Computed values

## ordered LuGa₀.₅Al₀.₅O₃ in #146
PBEsol results
theoretical energy gap: 4.05 eV

## bismuth disulfide in #12, (001) facet, 13.2 Å thick film
WC results
theoretical energy gap: 1.10 eV
experiment: BiS2 (monoclinic high-pressure phase, C2/m): band gap = 1.1 eV (powder, UV-Vis-NIR spectroscopy)

## Cd2Zn2Se3Te in Cm, (010) surface, 4.2 Å film
PBE0@PBE results
theoretical energy gap: 3.97 eV

## Cl₃In₄N₃ in #8
HSE06@PBE results
theoretical energy gap: 0.41 eV

## ordered In₀.₇₅Ga₀.₂₅As₀.₅P₀.₅ in #38
PBEsol results
remark: doubtful: the gap is so narrow that the bands may be crossed or inverted
theoretical energy gap: 0.08 eV

## CdZnSe2 in P3m1, (11-20) surface, 6.2 Å film
HSE06@PBE results
theoretical energy gap: 2.78 eV
experiment: bulk CdZnSe2 (alloy, F-43m): band gap = 2.1 eV (experimental value quoted from Adachi's 2009 compilation)

## rock salt silver chloride in #225
HSE06@PBE results
theoretical energy gap: 2.34 eV
experiment: band gap = 3.33 eV (approximate)

## bismuth tellurochloride in #186, 2D form, 2 layers thick
LDA results
theoretical energy gap: 0.98 eV
experiment: bulk BiTeCl (polar hexagonal layered, P63mc): band gap = 0.7 eV (optical spectroscopy)

## InSbSe₃ in #12, 2D form, 2 layers thick
r²SCAN results
theoretical energy gap: 0.00 eV
experiment: bulk InSbSe3 (Pnma): band gap = 0.92 eV (optical measurement)

## ordered Hg₀.₅Zn₀.₅S₀.₅Se₀.₅ in #160
PBE results
remark: doubtful
theoretical energy gap: 0.23 eV

## wurtzite gallium nitride
PBE+D3(BJ) results
theoretical energy gap: 1.72 eV
experiment: band gap = 3.39 eV (wurtzite, 298 K)

## ordered InSe₀.₅S₀.₅ in #186, 2D form, 3 layers thick
MS2 results
theoretical energy gap: 1.26 eV

## wurtzite InN in P63mc, (10-10) surface, 9.2 Å film
HSE06 results
theoretical energy gap: 1.03 eV
experiment: bulk InN (P63mc): band gap = 0.7 eV (photoluminescence)

## rock salt barium sulfide, (110) facet, 8.9 Å thick film
PBE0@PBE results
theoretical energy gap: 3.83 eV
experiment: bulk BaS (Fm-3m): band gap = 4.0 eV

## ordered CdS₀.₅Se₀.₅ in #156, (112̄0) facet, 4.3 Å thick film
LDA results
theoretical energy gap: 2.38 eV

## ordered Sn₀.₅Ge₀.₅Se₀.₅Te₀.₅ in #160, (112̄0) facet, 6.3 Å thick film
HSE06@PBE results
theoretical energy gap: 0.70 eV

## B3 aluminum arsenide
HSE06 results
theoretical energy gap: 2.28 eV
experiment: band gap = 2.15 eV (zinc blende, 300 K, indirect)

## wurtzite AlN in P63mc, (10-10) surface, 8.1 Å film
r²SCAN results
theoretical energy gap: 3.07 eV
experiment: bulk AlN (P63mc): band gap = 5.9 eV

## Ni2AlAs in Pmc21
PBE results
theoretical energy gap: 0.00 eV

## ordered BiAl₀.₅Ga₀.₅O₃ in #146
PBE results
theoretical energy gap: 2.97 eV

## ordered FeSe₀.₅Te₀.₅ in #187, (112̄0) facet, 8.0 Å thick film
WC results
theoretical energy gap: 0.00 eV

## lautite (AsCuS), (001) facet, 8.0 Å thick film
PBEsol results
theoretical energy gap: 0.00 eV

## beta-quartz germanium dioxide in #180
revPBE results
theoretical energy gap: 3.37 eV
experiment: GeO2 (rutile, P42/mnm): band gap = 4.6 eV

## Al₆As₄PSb in #8, (010) facet, 12.3 Å thick film
HSE06@PBE results
theoretical energy gap: 1.52 eV

## ordered K₀.₅Na₀.₅TaO₃ in #146
PW91 results
theoretical energy gap: 4.48 eV

## ordered W₀.₅Mo₀.₅S₀.₅Te₁.₅ in #44
rev-vdW-DF2 results
theoretical energy gap: 0.39 eV

## germanium diiodide in #166, 2D form, 1 monolayer
PBE0@PBE results
theoretical energy gap: 3.58 eV
experiment: bulk GeI2 (P-3m1): band gap = 2.59 eV (optical measurement)

## potassium fluoride in #225
PBE results
theoretical energy gap: 6.31 eV
experiment: band gap = 10.9 eV

## lithium iron(III) oxide in #166, (112̄0) facet, 8.4 Å thick film
r²SCAN results
theoretical energy gap: 0.00 eV

## ClFOPb₂ in #67, (110) facet, 10.6 Å thick film
revPBE results
theoretical energy gap: 2.82 eV

## ordered Cd₀.₅Zn₀.₅Ga₂O₄ in #216
PBEsol results
theoretical energy gap: 2.01 eV

## HgO₃Re in #221
HSE06 results
theoretical energy gap: 0.00 eV